Task: estimate the r²SCAN result for La7Tl (No. 225).
Answer: calculated density 7.161 g/cc, mean NN distance 3.640 Å, unit cell dimension a 10.30 Å and average distance from the Tl site to its 12 nearest neighbors 3.640 Å

Q: What does r2SCAN+D3(BJ)-ATM+SOC give for In2Al2GaP4As (Imm2)?
A: The ΔEf is -0.5 eV atom⁻¹.

Task: estimate the r²SCAN result for Sr2Ca2Zn2Bi3As (No. 8).
Answer: directionally averaged hole effective mass (harmonic mean) 0.120 m_e, highest phonon frequency at q = 0 for the cell used in the calculation 233.9 1/cm and E_mix (ref. SrCaZnAs2 and SrCaZnBi2, both Cmc21) 8.512 meV/atom

Q: What does MACE-MPA-0 (machine-learned potential) give for Sc2O2Te (P-3m1)?
A: The ΔEf is -2.8 eV atom⁻¹.

Q: What does OFR2 give for Ta2Si (I4/mcm) (+2.4% biaxial strain in the (110) plane, other dimensions held)?
A: The density of states within about 0.2 eV of the Fermi energy is 0.563 states/eV per atom, the strain energy per atom is 28.26 meV/atom and the mean in-plane normal stress in the tension-positive convention is 11.41 GPa.

Q: What does rMS-RPBEl give for BaPdBiO6 (No. 149)?
A: The volume is 17 Å^3/atom.

Q: What does LDA (VWN) give for CaCd2La (No. 225)?
A: The calculated band gap is 0.0 eV.

Task: estimate the r2SCAN+rVV10 result for SrLaTi2O6 (No. 121).
Answer: ΔEf -3.6 eV atom⁻¹

Q: What does r²SCAN give for Ga4BAs5 (No. 82) (remark: without LO-TO splitting)?
A: The top zone-centre optical mode is 559 1/cm.

Q: What does r²SCAN give for ordered CaS0.5Se0.5 (No. 166) (biaxial ε∥ = +1.5%, (0001) plane)?
A: The minimum optical phonon frequency ω_min at the Γ point (imaginary modes negative) is 147.0 1/cm, the κl,avg (300 K) is 8.561 W/m-K, the κL (⊥ c, 300 K) is 8.596 W/m-K, the lattice thermal conductivity κL along c at 300 K is 8.491 W/m-K and the lattice thermal conductivity (κxx + κyy + κzz)/3 at 300 K with one isotope per element is 9.035 W/m-K.

Task: estimate the optB88-vdW result for Ni2SnIn (No. 123).
Answer: volume 16 Å^3/atom

Task: estimate the PET-MAD-S 1.6 (machine-learned potential) result for ordered In0.8Al0.2Sb (No. 82).
Answer: stiffness matrix element C44 28.84 GPa, Hill-averaged Poisson ratio 0.292, Vickers hardness (empirical model) 3.238 GPa, polycrystalline P-wave velocity 3.681 km/s, isotropic aggregate VS 1.996 km/s and ΘD (elastic) 205.1 K

Q: What does GGA-PBEsol give for WCoAl5 (No. 123)?
A: The stiffness matrix element C33 is 259.0 GPa, the stiffness matrix element C44 is 85.40 GPa, the Hill-averaged Poisson ratio is 0.292, the polycrystalline P-wave velocity is 6.214 km/s, the isotropic aggregate VS is 3.366 km/s and the ΘD (elastic) is 456.3 K.

Task: estimate the GGA-PBEsol result for Zn4Bi2IBr (No. 82).
Answer: B0 30 GPa

Task: estimate the evGW@r2SCAN result for Tl3TeBr (No. 12) (biaxial ε∥ = +3%, (100) plane).
Answer: calculated smallest direct gap 1.275 eV

Q: What does r²SCAN give for CdInPTe (R3m) (remark: doubtful: the gap is so narrow that the bands may be inverted)?
A: The me* is 0.04 m_e.

Q: What does GGA-PBEsol give for Ga2Te2S (No. 9)?
A: The volume is 29 Å^3/atom.

When unstrained CuInSe2 (chalcopyrite, I-42d) is measured, the band gap is 1.0 eV (298 K).
Task: estimate the r2SCAN+rVV10 result for chalcopyrite CuInSe2 (I-42d) (+2.4% biaxial strain in the (110) plane).
Answer: calculated band gap 0.0 eV

Q: What does AM05 give for ScAuO2 (No. 166)?
A: The calculated band gap is 1.8 eV.

Q: What does GGA-PBEsol give for PtTiCuAl3 (No. 25)?
A: The ΔEf is -0.5 eV atom⁻¹.

Q: What does r²SCAN give for BiGaO2S (No. 99)?
A: The calculated band gap is 1.8 eV.

Q: What does OFR2 give for LuTa2Ru3 (No. 123)?
A: The volume is 16 Å^3/atom.

Q: What does GGA-PBEsol give for YbNi4Zn (No. 216) (fixed YbNi4Au cell)?
A: The mean NN distance is 2.544 Å and the average distance from the Zn site to its 16 nearest neighbors is 2.865 Å.

Q: What does PET-MAD-S 1.6 (machine-learned potential) give for ordered Ta0.5Nb0.5Pt (No. 12) (biaxial ε∥ = +1.6%, (001) plane)?
A: The minimum optical phonon frequency ω_min at the Γ point (imaginary modes negative) is 71.39 1/cm.

Task: estimate the r2SCAN+rVV10 result for Ga3VO7 (No. 160).
Answer: volume 12 Å^3/atom

Task: estimate the r²SCAN result for Mg5S3SeTe (No. 160).
Answer: me* 0.26 m_e

Task: estimate the r²SCAN result for Ag2ZnSiO4 (No. 7) (biaxial ε∥ = -1.5%, (001) plane) (remark: without LO-TO splitting).
Answer: top zone-centre optical mode 938 1/cm

Q: What does WC give for Zn2AlBiO6 (R3)?
A: The calculated smallest direct gap is 1.105 eV.

Task: estimate the HISS result for Hf2PtS6 (No. 164).
Answer: calculated smallest direct gap 2.628 eV

Experimentally, MgS (Fm-3m) has a highest zone-centre phonon of 240 cm⁻¹ (infrared spectroscopy).
Q: What does PET-MAD-S 1.6 (machine-learned potential) give for MgS (No. 160) (remark: without LO-TO splitting)?
A: The top zone-centre optical mode is 381 1/cm.

Task: estimate the BEEF-vdW result for Pb3ZnSeTe3 (No. 6).
Answer: calculated band gap 0.5 eV

Q: What does PBEsol+DMFT give for rhombohedral LaFeO3 (No. 167) (biaxial ε∥ = -2.4%, (0001) plane)?
A: The max. long-lived d moment (PM state) is 4.600 μB and the largest instantaneous d-electron local moment is 4.636 μB.